BaPbTi2O6 (space group Amm2)
functional: B3LYP
calculated direct band gap: 3.362 eV

Ga5AlN3Sb3 (space group R3)
functional: GGA-PBEsol
ρ: 5.816 g cm⁻³
average nearest-neighbor distance ⟨d_NN⟩: 2.136 angstrom
cell parameter a: 6.216 angstrom
lattice parameter c: 20.04 angstrom
avg. NN distance at the N site (4 neighbors): 2.069 angstrom

barium zirconate (BaZrO3) (space group I4/mcm, #140), ε = -1.5% along [001], all other strain components zero
functional: GGA-PBEsol
average nearest-neighbor distance ⟨d_NN⟩: 2.233 angstrom
minimum distance from Ba to its nearest neighbors: 2.853 angstrom

RuCoIr2Si8 (space group P2/m, #10)
functional: r²SCAN
average DOS within approximately ±0.4 eV of the Fermi level: 0.373 states/eV per atom

MgCd2S2Se (space group P3m1, #156), -2.4% (11-20) biaxial strain
functional: LDA
lowest ω_opt(Γ) (< 0 if imaginary): 30.77 cm-1

boron nitride (BN) (space group P-6m2, #187), +2% (0001) biaxial strain
functional: GW (G0W0@PBE)
calculated VBM–CBM gap: 5.64 eV
measured: unstrained BN (P-6m2): optical gap = 6.04 eV (deep-UV cryogenic micro-photoluminescence of the exciton)

LaScO3 (space group R-3c), at 4 GPa
functional: SCAN
volume per atom: 13.0 Å^3/atom
measured: LaScO3 (Pnma) at ambient pressure: volume = 13.31 Å³/atom (diffraction)

TaOTe (space group Pmn2_1, #31), 5 GPa
functional: GGA-PBEsol
maximum first-shell O–neighbour separation r_max: 2.037 angstrom
volume change: -3.729 %

CdZnGeO4 (space group Imma, #74)
functional: MACE-MPA-0 (machine-learned potential)
volume per atom: 12.2 Å^3/atom

W6AlSiC4 (space group P-6m2)
functional: PET-OMat-S (machine-learned potential)
volume per atom: 12.3 Å^3/atom

potassium lutetium sulfide (KLuS2) (space group R-3m, #166), 1 GPa
functional: GGA-PBEsol
volume per atom: 23.6 Å^3/atom
measured: KLuS2 (R-3m) at ambient pressure: volume = 24.61 Å³/atom (301 K, diffraction)

MgLa2Ni9 (space group R3m, #160)
functional: GGA-PBE
formation energy from the elements: -0.30 eV per atom

ordered Hf0.75Zr0.25O2 (space group Amm2, #38), [010] axis strained uniaxially by -2.4%
functional: GGA-PBEsol
direction-averaged hole mass m_h (harmonic mean): 1.129 m₀
energy relative to the unstrained structure: 5.131 meV per atom
σ_uniaxial (tensile > 0): -6.161 GPa

ordered Ge0.125Si0.875C (space group Cm, #8)
functional: GFN1-xTB (tight binding)
volume per atom: 11.4 Å^3/atom

sodium nitrite (NaNO2) (space group Imm2, #44), [010] axis strained uniaxially by -0.8%
functional: GGA-PBE
remark: doubtful
direction-averaged hole mass m_h (harmonic mean): 4.934 m₀

ordered In0.5Ga1.5O3 (space group Cm, #8), [001] axis strained uniaxially by +0.8%
functional: HSE06@PBE
calculated direct band gap: 3.297 eV
measured: In0.5Ga1.5O3 (alloy, monoclinic beta-Ga2O3 type (dominant), C2/m): band gap = 4.55 eV (film)

α-manganese telluride, [1-100] axis strained uniaxially by +1%
functional: GGA-PBE
net magnetic moment μ: 0.00 Bohr magnetons per atom

ordered In0.5Ga0.5Se0.5Te0.5, atomically thin sheet, biaxial strain ε_∥ = +2.4%
functional: GGA-PBEsol
average nearest-neighbor distance ⟨d_NN⟩: 2.640 angstrom
thickness between the outermost atoms: 5.104 angstrom
minimum distance from In to its nearest neighbors: 2.607 angstrom
maximum first-shell In–neighbour separation r_max: 2.796 angstrom

ordered Si0.5Ge0.5 (space group Cm, #8)
functional: GFN1-xTB (tight binding)
calculated direct band gap: 0.489 eV

PtBrCl (space group Cc, #9)
functional: LDA
volume per atom: 22.3 Å^3/atom

CoNi3 (space group R-3m, #166), [0001] axis strained uniaxially by -1.5%
functional: WC
calculated VBM–CBM gap: 0.00 eV

PbLaFe2O6 (space group R32, #155)
functional: GGA-PBEsol
calculated VBM–CBM gap: 0.00 eV

WCrS2Se2 (space group P3m1), -2% biaxial strain in the (0001) plane
functional: GGA-PBEsol
calculated direct band gap: 0.690 eV

LaAgO2 (space group R-3m, #166), 5 GPa
functional: GGA-PBEsol
cell parameter a: 3.730 angstrom
lattice parameter c: 18.01 angstrom
ρ: 6.401 g cm⁻³
average nearest-neighbor distance ⟨d_NN⟩: 2.087 angstrom
minimum distance from O to its nearest neighbors: 1.990 angstrom
maximum first-shell O–neighbour separation r_max: 1.990 angstrom